Simulation summary

Ti2SiGe (space group Pmmm), -1.5% biaxial strain in the (001) plane by DFT (PBEsol) => lattice constant a 3.576 Å, lattice constant b 3.715 Å, lattice constant c 4.427 Å, density 5.546 g/cm³, mean distance to the nearest neighbour 2.578 Å, shortest distance from Si to its first shell of neighbours 2.578 Å
NiAg2O4 (space group I4_1/a) by DFT (PBE) => volume 12 Å³ per atom
CaCu5-type LaNi5 (space group P6/mmm), +0.5% biaxial strain in the (0001) plane by CHGNet 0.3.0 (machine-learned potential) => energy relative to the unstrained cell 0.463 meV/atom, mean in-plane stress, positive in tension 1.062 GPa
wurtzite InSb by r2SCAN meta-GGA => volume 35 Å³ per atom; vs measured: InSb (F-43m): volume 33.85 Å³/atom (diffraction)
SnSi7 (space group R3), at 1.5 GPa by PET-OMat-S (machine-learned potential) => lowest optical phonon at the zone centre (negative if imaginary) 79.81 cm⁻¹
Li2NiV3O10 (space group Pm) by PBE+U => lattice constant a 4.940 Å, lattice constant b 3.480 Å, lattice constant c 11.96 Å, β of the conventional cell 94.70 °
GeSi2 (space group I-4m2) by HSE06@PBE => calculated band gap 1.1 eV
CsSnCl2Br perovskite (space group P4/mmm) by r2SCAN meta-GGA => calculated band gap 0.7 eV; vs measured: CsSnCl2Br (alloy, Pm-3m): band gap 2.42 eV (diffuse reflectance)
RuNbO4 (space group Cmmm), -2.4% biaxial strain in the (001) plane by DFT (PBE) => lattice constant a 6.537 Å, lattice constant b 6.573 Å, lattice constant c 3.144 Å, density 6.342 g/cm³, mean distance to the nearest neighbour 2.009 Å, shortest distance from Ru to its first shell of neighbours 2.016 Å
ScHf2TaO8 (space group I-4), +1% biaxial strain in the (001) plane by DFT (PBEsol) (remark: without LO-TO splitting) => highest zone-center phonon 783 cm⁻¹
Sr2TiMoO6 (space group I4/m) by DFT-LDA => formation energy -3.2 eV per atom
CoRu3 (space group R-3m) by AM05 (remark: doubtful) => formation energy 0.2 eV per atom
Na5LiSe6 (space group P-62m), at 6 GPa by DFT-LDA => density of states within about 0.4 eV of the Fermi level 0.351 states/eV per atom
BiPS3, atomically thin sheet by PBE+D3(BJ) (remark: doubtful: it includes the strain energy of another functional's geometry) => formation energy -0.2 eV per atom
Cs3CuNiO4 (space group Cmcm) by PBE+U => volume 21 Å³ per atom
TaCu (space group C2/m) by ADP (force field) (remark: doubtful: it relaxed to a cell whose proportions differ from the given one's by over 8%; without LO-TO splitting) => highest zone-center phonon 313 cm⁻¹
NiSi (space group Pmmn) by PET-OMat-S (machine-learned potential) => volume 12 Å³ per atom; vs measured: NiSi (Pnma): volume 12.10 Å³/atom (diffraction)
MnS (space group R-3m) by DFT (PBE) => largest spin moment on one atom 4.145 μB; vs measured: MnS (α, Fm-3m): ordered moment 5 μB (for Mn, 4.2 K)
TaNbCo6 (space group P4/mmm), -2% uniaxial strain along [100] by DFT (PBEsol) => density of states within about 0.2 eV of the Fermi level 0.995 states/eV per atom, energy relative to the unstrained cell 4.313 meV/atom, uniaxial stress, positive in tension -5.703 GPa
SiGe (space group Pmma), -0.5% biaxial strain in the (001) plane by PET-OMat-S (machine-learned potential) => energy relative to the unstrained cell 0.470 meV/atom, mean in-plane stress, positive in tension -0.688 GPa
BiNbSb2O10 (space group Pm) by r2SCAN meta-GGA (remark: doubtful: it includes the strain energy of another functional's geometry) => formation energy -1.5 eV per atom
fluorite-type PtAl2 (space group Fm-3m), on the lattice of PtGa2 by DFT (PBEsol) (remark: without LO-TO splitting) => highest zone-center phonon 290 cm⁻¹
MgSnN2 (space group P3m1) by RPBE => bulk modulus 100 GPa
TiPtSi (space group Pnma), -2% biaxial strain in the (010) plane by DFT (PBEsol) => lowest optical phonon at the zone centre (negative if imaginary) 78.14 cm⁻¹